Calculated properties

DFT-r2SCAN run on LaCoCu (P-6m2) finished: formation energy = 0.04 eV/atom
r2SCAN+rVV10 run on molybdic anhydride (Ama2) finished: formation energy = -2.06 eV/atom [expt.: MoO3 (Pnma): formation enthalpy -745.3 kJ/mol (298 K, Kubaschewski thermochemical tables)]
DFT-r2SCAN run on RbBa3(N3)Te3 (P2_1/m) finished: formation energy = -1.33 eV/atom
DFT-r2SCAN run on Rh2SiTe2 (P-3m1) finished: formation energy = -0.44 eV/atom